Simulation summary

rhombohedral ThSc2Co9 (02-21) [R-3m]; r²SCAN; surface formation energy: 1.97 J m⁻²
rhombohedral TbAgO2 [R-3m]; HSE (remark: 4f levels left out); calculated direct band gap: 4.31 eV
tetragonal AuSn5As4 [I4/mmm]; r2SCAN+rVV10; calculated density: 7.78 g/cm3; formation energy ΔEcp relative to the most competing phases: 18 meV atom⁻¹; E_coh per atom: 3.42 eV per atom; electronic density of states at the Fermi level N(EF): 0.41 per eV per atom
monoclinic LiMnP2O7 [P21], element: P, hole: whole; r²SCAN; first peak position above the first inflection point: 0.9 eV
chromium aluminum carbide MAX phase; r²SCAN; chroma C*: 2; CIE 1976 lightness (L*): 73; red–green coordinate a*: 1; CIELAB b*: 2; smallest eigenvalue of the plasma frequency tensor: 1.47 eV; plasma frequency anisotropy ωp,mid/ωp,max along the principal axes: 0.91
orthorhombic Si2Se [Cmcm], temperature: 300; HSE06+D3; κL along the highest-κL direction (BTE, HSE06, 300 K): 27.25 W/(m K); mean phonon thermal conductivity κph at 300 K for isotopically pure material (Boltzmann transport, HSE06): 20.32 W/(m K); 4-phonon scattering normalised by total scattering for heat-transporting modes at 300 K (phonon Boltzmann equation, HSE06 hybrid DFT): 14.5 %; phonon MFP at 50% of cumulative κL at 300 K from the HSE06 Boltzmann transport equation: 43.1 nm; κ_lat (a axis, 300 K, HSE06 BTE): 27.25 W/(m K); HSE06-BTE κl ∥ b at 300 K: 2.32 W/(m K)
orthorhombic La2GaP [Cmcm]; r²SCAN (remark: without scattering by electrons; metallic, and in good metals electrons carry most of the heat; the lattice part leaves out scattering by electrons, so may be too high); Wiedemann–Franz estimate of κe at T = 300 K: 8.30 W/(m K); κ_lat along the a axis at 300 K from the phonon Boltzmann equation in r2SCAN: 4.75 W/(m K); lattice contribution to the thermal conductivity along b at 300 K (Boltzmann transport, r2SCAN meta-GGA): 2.33 W/(m K); lattice thermal conductivity along the c axis at 300 K (BTE, r2SCAN): 5.58 W/(m K); average lattice thermal conductivity κL at 300 K without isotope scattering (Boltzmann transport equation, r2SCAN): 4.23 W/(m K); largest principal value of the r2SCAN BTE lattice thermal conductivity tensor at 300 K: 5.58 W/(m K)
tetragonal MgGa2GeN4 [I-42m]; r²SCAN; calculated EP at the smallest direct gap: 3.86 eV
half-Heusler MgPtSb [F-43m]; GGA-PBEsol; formation energy per atom: -0.70 eV per atom
orthorhombic Y3Se4 [Cmmm]; isotropic Eliashberg theory in r2SCAN; superconducting critical temperature Tc (isotropic Migdal–Eliashberg, r2SCAN, with any spin–orbit coupling correction): 0.0 K
orthorhombic Mn3Fe5 [Cmmm]; r2SCAN, with independent particles; film extinction coefficient at 193 nm: 1.68; n_film(193 nm): 1.13
hausmannite (manganese(II,III) oxide); r2SCAN+U; energy gain of the most stable spin configuration, collinear or otherwise, over ferromagnetic alignment: 44 meV per magnetic atom
orthorhombic Mn6Co5Ge [Cmmm]; r²SCAN; modulus of elasticity in shear: 100 GPa; E: 229 GPa
orthorhombic Rb2Ag2SnTe4 [Fmm2]; r2SCAN+rVV10; formation energy per atom: -0.61 eV per atom
tetragonal V5Ge [P42/mmc]; r²SCAN (remark: the magnetic order is undecided); net magnetic moment μ: 0.05 μB/atom
monoclinic AuIn3O6 (111) [C2/m]; r²SCAN; VBM depth below vacuum: 6.34 eV
wurtz-stannite Ag2CdSiS4; an NMR calculation (GIPAW in r2SCAN-L); ¹¹³Cd shielding span Ω: 83.4 ppm
hexagonal Cu5In (11-21) [P-62m]; r²SCAN; surface formation energy: 1.33 J m⁻²
AgSeCN [R3m]; HSE; calculated Eg: 2.93 eV
Ho2HgPb3 [Amm2]; r²SCAN; a* − b*: -2.7
orthorhombic MgSiAsP [I212121]; r²SCAN; calculated density: 2.98 g/cm3; formation energy ΔEcp relative to the most competing phases: 4 meV atom⁻¹; E_coh per atom: 3.63 eV per atom
monoclinic RuGe2 [C2/m]; HSE06 with spin-orbit coupling; HSE06+SOC band gap: 0.14 eV; signed inversion gap at the HSE06 level (positive if normal, negative if inverted): 0.94 eV
cubic CsMgNbO4 [F-43m]; r²SCAN; atomic volume: 23.3 Å³ per atom
SrBiO3 [P21/c]; DD-r2SCANH with spin-orbit coupling; calculated Eg: 1.31 eV
vanadium dioxide(M1) [P21/c], bands: r2scan, kelvin: 600; r2SCAN+DMFT on the frontier bands at 600 K, paramagnetic; PM-phase bandgap Eg with the frontier bands treated in DMFT: 0.0 eV; vs observed: VO2 (monoclinic M1, P21/c): band gap 0.6 eV
tetragonal CuZn2AlTe4 [I-42m]; PBEsol, with the gap widened to HSE06's; electronic dielectric constant with a scissor shift to the HSE06 band gap: 7.6; static relative permittivity εr with the bandgap opened to match HSE06: 9.8
orthorhombic CrMoO4 [Cmmm]; r²SCAN; formation energy per atom: -2.25 eV per atom
cubic Ga3AlSb4 [P-43m], start: HSE06, carriers: holes; G0W0@HSE06, with spin-orbit coupling where it matters, averaged at 300 K, over all directions; avg. mh* at the G0W0 level: 0.311 m₀
YIn2Se4 [R-3m]; r2SCAN+rVV10; calculated Eg: 0.00 eV
stannite-type Cu2HgGeS4; r²SCAN; r2SCAN λep at a hole doping of 0.1 h⁺/atom: 0.25; logarithmic average phonon frequency ω_log at 0.1 holes per atom in r2SCAN: 13.7 meV; superconducting critical temperature Tc at a hole doping of 0.1 per atom (anisotropic theory, r2SCAN): 0.0 K; r2SCAN superconducting transition temperature at a doping of 0.1 holes per atom: 0.0 K
tetragonal Sc4Cd3Zn [P4/mmm]; r²SCAN; calculated density: 5.76 g/cm3; formation energy ΔEcp relative to the most competing phases: 4 meV atom⁻¹; electronic density of states at the Fermi level N(EF): 0.79 per eV per atom
Pt6B [C2/c]; r²SCAN; intrinsic resistivity at 300 K: 15.5 micro-ohm cm